Computed values

We ran r2SCAN meta-GGA on a (1 1 0) slab of Heusler Co2TiSn (Fm-3m) and found that its WF is 4.49 eV.
We ran r2SCAN meta-GGA on Y2Pt (Pnma) and found that its elastic shear modulus is 25 GPa and its Young's modulus E is 66 GPa.
We ran r2SCAN meta-GGA on HfNi3Ge2 (C2/m) and found that its theoretical density is 10.11 g/cm³, its decomposition energy ΔEd (compound minus competing phases) is 45 meV/atom, its atomisation energy per atom is 5.17 eV per atom and its D(EF) is 0.47 per eV per atom.
When TaTeS (P2/m) is calculated with r2SCAN meta-GGA, the cell volume per atom is 24.5 Å3/atom.
We ran HSE06 hybrid DFT on silica (C2/m) and found that its theoretical minimum vertical gap between the valence and conduction bands is 7.73 eV. Experimentally, SiO2 (P42/mnm) has an optical gap of 8.75 eV (single crystal, 290 K, optical absorption threshold).
When CuGeSiP3 (Cm) is calculated with HSE06 hybrid DFT, the theoretical minimum vertical gap between the valence and conduction bands is 0.43 eV and the theoretical Eg (with SOC) is 0.37 eV.
When Hf3Ge (P42/n) is calculated with DFT (PBEsol), the elastic shear modulus is 64 GPa and the Young's modulus E is 166 GPa.
We ran r2SCAN meta-GGA on cubic double perovskite BYNO and found that its elongation of the Wulff shape is 1, its flatness of the Wulff construction is 1, its fraction of the Wulff shape covered by the predominant {hkl} family is 47 %, its average surface energy γ_avg of the Wulff particle is 1.20 J/m², its nanoparticle formation energy (size 5 nm) is -3.248 eV per atom and its sphericity of the Wulff shape is 0.93.
We ran r2SCAN meta-GGA on Ag7BiCr8Zr8S32 (Fmm2) and found that its ΔHf is -1.15 eV per atom.
We ran HSE06 hybrid DFT on NaBeAs (P63/mmc) and found that its theoretical minimum vertical gap between the valence and conduction bands is 2.21 eV and its theoretical Eg (with SOC) is 1.90 eV.
We ran the study of a defect (r²SCAN, against HSE06's band edges) on the Li(i) defect in 2H-silicon carbide (P63mc) and found that its ΔHf of the defect at EF = E_VBM + Eg/2 in its most favorable growth limit is 1.70 eV and its interstitial E_f at EF = Eg/2 (elemental chemical potential) is 1.53 eV.
We ran r2SCAN meta-GGA on the (100) surface of FeNbTe3 (P21/m) and found that its Ead of H using r²SCAN is 0.51 eV, its OH adsorption energy (r2SCAN) is 0.946 eV and its r2SCAN adsorption energy of H relative to that of OH is -0.44 eV.
When cadmium orthoborate (P-1) is calculated with r2SCAN meta-GGA, the ΔHf is -1.92 eV per atom.
When Ir2ZrIn (I4/mmm) is calculated with r²SCAN, Reuss's bound at 300 K, the BR (300 K, r2SCAN) is 203.8 GPa.
We ran r²SCAN+rVV10 on Ag2GaAlO4 (P-3m1) and found that its cell volume per atom is 11.4 Å3/atom.
When a (1 0 0) slab of Nd2MgSe4 (Fd-3m) is calculated with r²SCAN+rVV10 (remark: may be polar), the surface energy γ is 0.76 J/m².
We ran r2SCAN meta-GGA on Ba24Nb15SbO64 (R3m) and found that its ΔHf is -3.11 eV per atom.
We ran r²SCAN+D4 on HoB (R-3m) and found that its B0 is 87 GPa.
We ran r2SCAN meta-GGA on weberite-type Y3TaO7 (C2221) (without spin polarization) and found that its B0 is 148 GPa.
We ran r2SCAN meta-GGA on Ti(SO3)2 (P-3) (no spin) and found that its ΔHf is -1.84 eV per atom.
When AlSbO3 (R-3) is calculated with r²SCAN+rVV10, the elastic shear modulus is 35 GPa and the Young's modulus E is 86 GPa.
When Cu2SnTe3 (Imm2) is calculated with r²SCAN+rVV10, the net magnetic moment μ is 0.00 Bohr magnetons per atom.
When InAlP2 (P-4m2) is calculated with a search for surface states (r²SCAN) (remark: may differ on a face or cut of like energy), the theoretical band gap narrowing due to unoccupied surface states is 0.63 eV, the theoretical extent of occupied surface states into the band gap is 0.04 eV and the theoretical energy range of the band gap covered by surface states is 0.67 eV.
We ran r2SCAN meta-GGA on Ba2LaCu2CoO7 (Pmmm) and found that its cell volume per atom is 13.9 Å3/atom.